First-principles data

[PBEsol] HgP2 [P43212]: me* = 0.19 m0
[PBEsol] hexagonal Laves phase Fe2Nb, +1.5% [0001]/[1-100] shear strain: DOS within ~0.4 eV of EF = 1.405 states/eV per atom, spin polarization near the Fermi level = -5.72 %, max. atomic spin moment ms = 1.354 μB
[PET-MAD-S 1.6 (machine-learned potential)] MoTiN2 [P-6m2]: elastic stiffness constant C44 = 168.6 GPa, Poisson's ratio (Hill) = 0.208, polycrystalline P-wave velocity = 7.921 km/s, transverse sound velocity vt of the polycrystalline aggregate = 4.809 km/s, elastic Debye temperature θD = 744.0 K
[LDA] W2MoReS8 [Pm]: volume per atom = 17 Å3/atom
[LDA] HfZrN2 [Amm2]: DOS within ~0.4 eV of EF = 0.253 states/eV per atom
[LDA] Sb2SSeTe, two-dimensional crystal, strained +1.5% along both in-plane axes (remark: doubtful): ionization potential = 5.2 eV
[PBE] Zn5Pd5Zr2 [Cm], under biaxial strain of -1.6% in the (001) plane: longest Pd bond length in the first coordination shell = 3.104 angstrom, strain perpendicular to the (001) plane = 1.735 %
[HSE06@PBE] MgCdZnO3 [P3m1]: theoretical lowest direct band-gap energy E_dir = 1.960 eV
[SevenNet-l3i5 (machine-learned potential)] ZrSi4C5 [R3m]: volume per atom = 12 Å3/atom
[EAM (force field)] AgW3Ta [Cm], pressure: 7.5 GPa: volume per atom = 16 Å3/atom
[PBE] strontium zirconate [Cm]: me* = 1.36 m0
[WC] Al2NP [R-3m]: DOS within ~0.2 eV of EF = 0.206 states/eV per atom, mean Fermi speed = 8.166 10⁵ m/s
[PBE+D3(BJ)] LiNaH2 [P4/mmm], (001) in-plane biaxial strain of +2%, no out-of-plane cell relaxation: hole conductivity effective mass (directional harmonic mean) = 0.698 m0, E(ε) − E(0) = 1.901 meV per atom, average in-plane normal stress (+ tensile, − compressive) = 1.453 GPa
[PBEsol] CeRu2Si2 [I4/mmm], -1% biaxial strain in the (001) plane: lowest ω_opt(Γ) (< 0 if imaginary) = 118.6 cm⁻¹
[HSE06@PBE] Ge8SSe7 [Pm], under biaxial strain of +1.5% in the (001) plane: theoretical lowest direct band-gap energy E_dir = 1.489 eV
[r²SCAN+D3(BJ)-ATM] WSSe [Pm]: lowest ω_opt(Γ) (< 0 if imaginary) = 21.43 cm⁻¹, ⟨ε∞⟩ = 11.13, static refractive index n(0) averaged over directions = 3.336
[GFN1-xTB (tight binding)] PbSi4C7 [P-6], pressure: 3 GPa: volume per atom = 13 Å3/atom
[r2SCAN] NbNi3Li2O8 [P63mc]: max. atomic spin moment ms = 0.960 μB
[SevenNet-l3i5 (machine-learned potential)] HgCdSbCl [P3m1], pressure: 0.5 GPa: volume per atom = 35 Å3/atom
[PBEsol] W2RbO6 [Fm-3m], under biaxial strain of +3% in the (001) plane: DOS within ~0.2 eV of EF = 0.156 states/eV per atom, E(ε) − E(0) = 38.30 meV per atom, average in-plane normal stress (+ tensile, − compressive) = 14.90 GPa
[LDA] zinc-blende copper(I) chloride, +2% axial strain along [001] at fixed cross-section: theoretical lowest direct band-gap energy E_dir = 0.477 eV [experiment: unstrained CuCl (F-43m): band gap 3.4 eV (direct)]
[MACE-MPA-0 (machine-learned potential)] Sr2HfTiO6 [Fm-3m], +2.4% biaxial strain in the (111) plane, other dimensions held: E(ε) − E(0) = 17.84 meV per atom, average in-plane normal stress (+ tensile, − compressive) = 8.595 GPa
[PBEsol] PbZrBa2O6 [P4/mmm] (remark: doubtful: it includes the strain energy of another functional's geometry): ΔEf = -2.6 eV atom⁻¹
[PBE] Ga6Te3Se2S, two-dimensional crystal, uniaxially strained by +6% along a shortest lattice vector, transverse dimensions unchanged: theoretical bandgap energy = 0.9 eV
[PBE+D3(BJ)] ReSTe [R3m]: ΔEf = -0.1 eV atom⁻¹
[r2SCAN] zinc-blende GaSb [F-43m], +2% biaxial strain in the (001) plane, other dimensions held: E(ε) − E(0) = 7.804 meV per atom, average in-plane normal stress (+ tensile, − compressive) = 2.285 GPa
[r2SCAN] dhcp Al [P63/mmc], +2.25% shear strain between [1-100] and [11-20]: DOS within ~0.2 eV of EF = 0.366 states/eV per atom, mean Fermi speed = 13.55 10⁵ m/s, E(ε) − E(0) = 1.474 meV per atom, σ_shear = 0.952 GPa
[PBE+U] V2SrNaO6 [P4/mmm]: volume per atom = 11 Å3/atom
[SCAN] MgTiO3 [P4mm]: volume per atom = 12 Å3/atom [experiment: MgTiO3 (R-3): volume 10.25 Å³/atom (diffraction)]
[PET-OMAD-S (machine-learned potential)] NbSnGe2 [P3m1]: volume per atom = 26 Å3/atom
[PBE+U] ZnMn11O16 [C2]: lattice parameter along the a axis = 9.554 angstrom, b lattice parameter = 8.228 angstrom, lattice parameter c = 8.318 angstrom, angle between the a and c axes of the conventional cell = 90.10 degrees
[PET-OMat-S (machine-learned potential)] CoCuSn2 [P-6m2] (remark: without LO-TO splitting): maximum zone-center phonon frequency (no LO-TO splitting) = 222 cm⁻¹